Simulation summary

Task: estimate the LDA result for the (110) facet of MgGeN2 [I-42d, no. 122] (t_film = 8.3 Å).
Answer: calculated smallest direct gap 1.904 eV
Measurements on MgGeN2 (Pna21) find a band gap of 4.28 eV (film, optical transmittance).

Task: estimate the rVV10 result for a sheet of PtOF2 [Pca21] (1 layer).
Answer: calculated smallest direct gap 0.670 eV